[r²SCAN] UBeSi [P63/mmc]: site magnetic moment (max.) = 2.19 μB, magnetization = 0.00 T, spin polarization ratio at the Fermi energy (absolute value) = 0.0 %
[r²SCAN] PuCuSn [Pnma, orthorhombic]: site magnetic moment (max.) = 5.07 μB, magnetization = 0.00 T, spin polarization ratio at the Fermi energy (absolute value) = 0.0 %, ferromagnetic stabilization energy relative to the lowest competing magnetic order = -32 meV per magnetic atom
[r2SCAN+rVV10] Mn2InAsTe [I4mm]: site magnetic moment (max.) = 3.96 μB, magnetization = 0.00 T, ferromagnetic stabilization energy relative to the lowest competing magnetic order = -403 meV per magnetic atom
[r2SCAN+U] CsMnF5 [Immm, orthorhombic]: site magnetic moment (max.) = 2.44 μB, magnetization = 0.00 T, ferromagnetic stabilization energy relative to the lowest competing magnetic order = -6 meV per magnetic atom
[r²SCAN] YCo5 [Cmmm, orthorhombic]: site magnetic moment (max.) = 1.89 μB, magnetization = 1.12 T, spin polarization ratio at the Fermi energy (absolute value) = 65 %; vs observed: YCo5 (CaCu5 type, P6/mmm): saturation magnetisation = 1.06 T (298 K); YCo5 (P6/mmm): ordered moment = 1.77 μB (for Co, polarized neutron diffraction)
[r²SCAN] MnNb3S6 [P6_322, hexagonal]: site magnetic moment (max.) = 4.13 μB, magnetization = 0.27 T, spin polarization ratio at the Fermi energy (absolute value) = 54 %, ferromagnetic stabilization energy relative to the lowest competing magnetic order = 14 meV per magnetic atom
[r²SCAN] Y2Co2In [Cmmm, orthorhombic]: site magnetic moment (max.) = 1.55 μB, magnetization = 0.00 T, spin polarization ratio at the Fermi energy (absolute value) = 0.0 %, ferromagnetic stabilization energy relative to the lowest competing magnetic order = -35 meV per magnetic atom
[r2SCAN+rVV10] sodium iridate [C2/m, monoclinic] (remark: the magnetic order is undecided): site magnetic moment (max.) = 0.45 μB, magnetization = 0.00 T, spin polarization ratio at the Fermi energy (absolute value) = 0.0 %, ferromagnetic stabilization energy relative to the lowest competing magnetic order = -1 meV per magnetic atom; vs observed: ordered moment = 0.22 μB (for Ir, at a low temperature, by neutron diffraction, on a single crystal)
[r2SCAN+U] SrLa3ZnNiO8 [Cm, monoclinic]: site magnetic moment (max.) = 0.96 μB, magnetization = 0.00 T, ferromagnetic stabilization energy relative to the lowest competing magnetic order = -4 meV per magnetic atom
[r2SCAN+U] Mn2V4O13 [P-1, triclinic]: site magnetic moment (max.) = 3.23 μB, magnetization = 0.00 T, ferromagnetic stabilization energy relative to the lowest competing magnetic order = -5.8 meV per magnetic atom
[GGA-PBE] calcium copper ruthenate [Im-3, cubic]: site magnetic moment (max.) = 0.63 μB, magnetization = 0.23 T, spin polarization ratio at the Fermi energy (absolute value) = 12 %, ferromagnetic stabilization energy relative to the lowest competing magnetic order = 7 meV per magnetic atom
[r2SCAN+U] GdTiAsO6 [P312, trigonal] (remark: the magnetic order is undecided): site magnetic moment (max.) = 6.88 μB, magnetization = 0.76 T, ferromagnetic stabilization energy relative to the lowest competing magnetic order = 0.0 meV per magnetic atom
[r²SCAN] Cu5ZnO8 [I-4m2]: site magnetic moment (max.) = 0.96 μB, magnetization = 0.00 T, ferromagnetic stabilization energy relative to the lowest competing magnetic order = -30.6 meV per magnetic atom
[r²SCAN] BaLaNiO4 [P4/mmm] (remark: the magnetic order is undecided): site magnetic moment (max.) = 1.15 μB, magnetization = 0.03 T, spin polarization ratio at the Fermi energy (absolute value) = 36 %, ferromagnetic stabilization energy relative to the lowest competing magnetic order = 0.0 meV per magnetic atom
[r2SCAN+U+rVV10] LiMnRuBr6 [R3, rhombohedral]: site magnetic moment (max.) = 4.53 μB, magnetization = 0.21 T, ferromagnetic stabilization energy relative to the lowest competing magnetic order = 1 meV per magnetic atom
[r2SCAN+U] tetragonal Ba2CoSi2O7: site magnetic moment (max.) = 2.54 μB, magnetization = 0.00 T, ferromagnetic stabilization energy relative to the lowest competing magnetic order = -3 meV per magnetic atom
[GGA-PBE] Cs3CoI5 [P6_3mc, hexagonal]: site magnetic moment (max.) = 2.32 μB, magnetization = 0.00 T, ferromagnetic stabilization energy relative to the lowest competing magnetic order = 0.0 meV per magnetic atom
[r2SCAN+rVV10] MnAs2O6 [P-31m, trigonal]: site magnetic moment (max.) = 4.28 μB, magnetization = 0.00 T, ferromagnetic stabilization energy relative to the lowest competing magnetic order = -8 meV per magnetic atom
[r²SCAN] CaFeGe [P4/nmm]: site magnetic moment (max.) = 2.87 μB, magnetization = 0.00 T, spin polarization ratio at the Fermi energy (absolute value) = 0.0 %, ferromagnetic stabilization energy relative to the lowest competing magnetic order = -171.6 meV per magnetic atom
[r2SCAN+U] V2F5 [C2/c, monoclinic]: site magnetic moment (max.) = 2.19 μB, magnetization = 0.66 T, ferromagnetic stabilization energy relative to the lowest competing magnetic order = 3.1 meV per magnetic atom
[r²SCAN] MgMn6In2Ga2Sn2 [P6/mmm, hexagonal]: site magnetic moment (max.) = 3.57 μB, magnetization = 0.00 T, spin polarization ratio at the Fermi energy (absolute value) = 0.0 %, ferromagnetic stabilization energy relative to the lowest competing magnetic order = -52 meV per magnetic atom
[r²SCAN] nickel cyanamide [R-3m, rhombohedral]: site magnetic moment (max.) = 1.50 μB, magnetization = 0.00 T, ferromagnetic stabilization energy relative to the lowest competing magnetic order = -117 meV per magnetic atom
[r2SCAN+U] BaFe2Ti2O8 [C2/m, monoclinic]: site magnetic moment (max.) = 3.96 μB, magnetization = 0.00 T, ferromagnetic stabilization energy relative to the lowest competing magnetic order = -92 meV per magnetic atom
[r²SCAN] MnVF6 [P2_1/c, monoclinic]: site magnetic moment (max.) = 3.61 μB, magnetization = 0.68 T, spin polarization ratio at the Fermi energy (absolute value) = 100 %, ferromagnetic stabilization energy relative to the lowest competing magnetic order = 6 meV per magnetic atom
[r2SCAN+U] MnTcCl6 [R-3, rhombohedral]: site magnetic moment (max.) = 4.46 μB, magnetization = 0.13 T, ferromagnetic stabilization energy relative to the lowest competing magnetic order = -59 meV per magnetic atom
[r²SCAN] ScFe6P4 [P-6m2, hexagonal]: site magnetic moment (max.) = 2.25 μB, magnetization = 0.00 T, spin polarization ratio at the Fermi energy (absolute value) = 0.0 %, ferromagnetic stabilization energy relative to the lowest competing magnetic order = -55 meV per magnetic atom
[GGA-PBE] CePd4In3 [P4/mmm, tetragonal]: site magnetic moment (max.) = 0.70 μB, magnetization = 0.06 T, spin polarization ratio at the Fermi energy (absolute value) = 54 %, ferromagnetic stabilization energy relative to the lowest competing magnetic order = 1 meV per magnetic atom
[r2SCAN+U] K5Ni2F11 [P4mm, tetragonal]: site magnetic moment (max.) = 0.94 μB, magnetization = 0.00 T, ferromagnetic stabilization energy relative to the lowest competing magnetic order = -75 meV per magnetic atom
[r2SCAN+U] Na2VF4 [Pbam, orthorhombic]: site magnetic moment (max.) = 2.25 μB, magnetization = 0.00 T, ferromagnetic stabilization energy relative to the lowest competing magnetic order = -12 meV per magnetic atom
[GGA-PBE] Sc4NiTe2 [I4/mcm, tetragonal]: site magnetic moment (max.) = 0.05 μB, magnetization = 0.03 T, spin polarization ratio at the Fermi energy (absolute value) = 17 %, ferromagnetic stabilization energy relative to the lowest competing magnetic order = 0.0 meV per magnetic atom
[r2SCAN+rVV10] Gd3CTeBr2 [I4_122, tetragonal]: site magnetic moment (max.) = 7.05 μB, magnetization = 1.42 T, spin polarization ratio at the Fermi energy (absolute value) = 25 %, ferromagnetic stabilization energy relative to the lowest competing magnetic order = 10 meV per magnetic atom
[r²SCAN] FeSbO3 [P2/c]: site magnetic moment (max.) = 3.46 μB, magnetization = 0.00 T, ferromagnetic stabilization energy relative to the lowest competing magnetic order = -401 meV per magnetic atom